Calculated properties

TaNb (Pm-3m); PBEsol; formation energy from the elements: 0.0 eV/atom
Ge3N4 (I-43d), [110] axis strained uniaxially by +2.4%; PBEsol; crystal density: 5.689 g/cc; average nearest-neighbor distance: 1.852 Å; minimum first-shell coordination distance d_min of N: 1.850 Å; distance from N to its farthest first-shell neighbor: 1.865 Å; mean lateral strain ε_lat: -0.618 % [observed: unstrained Ge3N4 (rhombohedral, R-3): density = 5.25 g/cm³ (pycnometry)]
SnSi2O6 (C2), [100] axis strained uniaxially by -1%; LDA; theoretical Eg: 3.1 eV
GeSSe (C2/m); rev-vdW-DF2; average DOS within approximately ±0.2 eV of the Fermi level: 0.147 states/eV per atom; arithmetic mean of the Voigt and Reuss shear moduli: 19.85 GPa; polycrystalline Young's modulus (Hill): 50.49 GPa; Poisson's ratio (Hill): 0.272
In4Ga2As3Sb3 (Amm2), +2.25% shear, axes [100] and [010]; PBEsol; average nearest-neighbor distance: 2.740 Å; minimum first-shell coordination distance d_min of Ga: 2.602 Å; distance from Ga to its farthest first-shell neighbor: 2.925 Å
CoSi2 (Cmce); PBE; average DOS within approximately ±0.4 eV of the Fermi level: 0.305 states/eV per atom
Zn2Sc2S5 (P-3m1); PET-OMat-S+D3(BJ) (machine-learned potential) (remark: without LO-TO splitting); highest phonon wavenumber at q = 0 (without LO–TO splitting): 378 cm⁻¹
Pd3NiGe2Si2 (Pm); MACE-MPA-0 (machine-learned potential); lowest zone-center optical phonon frequency (negative if imaginary): 85.95 cm⁻¹
WReSe4, two-dimensional structure; r²SCAN; vacuum work function: 4.3 eV
tetragonal PbTiO3 (P4mm), -1% biaxial strain in the (001) plane; PBE0; theoretical Eg: 3.6 eV
cementite-type Pd3P, [010] axis strained uniaxially by +1.6%; r²SCAN; distance from Pd to its farthest first-shell neighbor: 2.651 Å; mean lateral strain ε_lat: -0.540 %
anti-NiAs-type NbN; LDA; average DOS within approximately ±0.2 eV of the Fermi level: 0.204 states/eV per atom
RhCo (R-3m), (11-20) plane strained biaxially by +3.6%; PW91; theoretical Eg: 0.0 eV
PbSb2O6-type CaSb2O6; PBE (remark: without LO-TO splitting); highest phonon wavenumber at q = 0 (without LO–TO splitting): 629 cm⁻¹
Ag2CuSn (Pmn21); r²SCAN; formation energy from the elements: 0.1 eV/atom
NbP (I41md), (001) plane strained biaxially by -1%; MACE-MPA-0 (machine-learned potential) (remark: without LO-TO splitting); highest phonon wavenumber at q = 0 (without LO–TO splitting): 288 cm⁻¹ [observed: unstrained NbP (non-centrosymmetric body-centred tetragonal (NbAs type), I41md): highest zone-centre phonon = 389.2 cm⁻¹ (single crystal, 300 K, polarized micro-Raman)]
TaWB2 (R-3m); PBEsol; average DOS within approximately ±0.2 eV of the Fermi level: 0.357 states/eV per atom; mean Fermi velocity ⟨vF⟩: 5.030 10⁵ m/s
C54 TiSi2, at a pressure of 12 GPa; PBE; average DOS within approximately ±0.2 eV of the Fermi level: 0.345 states/eV per atom
Mg2CdZnO4 (P4/mmm), [110] axis strained uniaxially by +2%; PBE (remark: doubtful: the gap is so narrow that the bands may be crossed or inverted); theoretical Eg: 0.1 eV
HgZn4S5 (R3m), +1.2% shear strain between [0001] and [11-20]; PBEsol; harmonic mean of the directional hole effective masses: 0.437 m_e; E(ε) − E(0): 0.227 meV atom⁻¹; σ_shear: 0.307 GPa
CdFeTi2O6 (Pmc21); PBE+U; theoretical band gap on the k-point mesh, which may exceed the true gap (0 if below 0.1 eV): 1.92 eV
Ba2Si (Fm-3m); r2SCAN+D3(BJ); arithmetic mean of the Voigt and Reuss shear moduli: 12.06 GPa; polycrystalline Young's modulus (Hill): 30.87 GPa; second-order elastic constant C11: 51.97 GPa; second-order elastic constant C12: 9.14 GPa; second-order elastic constant C44: 8.04 GPa
GeCO4 (P4/nbm); MACE-MPA-0 (machine-learned potential) (remark: without LO-TO splitting); highest phonon wavenumber at q = 0 (without LO–TO splitting): 896 cm⁻¹
PtHf4C4Sn (P3m1); PET-OMat-S (machine-learned potential); formation energy from the elements: -0.2 eV/atom
hcp Ta (P63/mmc); PBEsol; V/N: 18 Å^3/atom [observed: Ta (P-421m): volume = 18.34 Å³/atom (diffraction)]
InGaP2 (P3m1), -1% uniaxial strain along [0001]; PBEsol+D3(BJ); V/N: 22 Å^3/atom
GeSi3C3Sn (Pmm2), +3% uniaxial strain along [100]; GFN1-xTB (tight binding); theoretical Eg: 0.0 eV
VSi4C4Sn (Imm2); PBE; V/N: 13 Å^3/atom
CSi2O6 (C2); LDA+U; harmonic mean of the directional hole effective masses: 2.774 m_e
InSbSe2Te (R3m), fixed BiSbSe2Te cell; HSEsol; theoretical minimum direct energy gap: 1.274 eV
NiMn2Se4 (Fd-3m), [001] axis strained uniaxially by +0.75%; PBE (remark: doubtful); average DOS within approximately ±0.4 eV of the Fermi level: 0.557 states/eV per atom; spin polarization near the Fermi level: 23.67 %; largest single-site spin moment (m_max): 3.208 Bohr magnetons; E(ε) − E(0): 0.191 meV atom⁻¹; longitudinal stress in uniaxial tension (+) or compression (−): 0.563 GPa
MgAl2HfO6 (P4/mmm); MACE-MPA-0 (machine-learned potential) (remark: without LO-TO splitting); highest phonon wavenumber at q = 0 (without LO–TO splitting): 842 cm⁻¹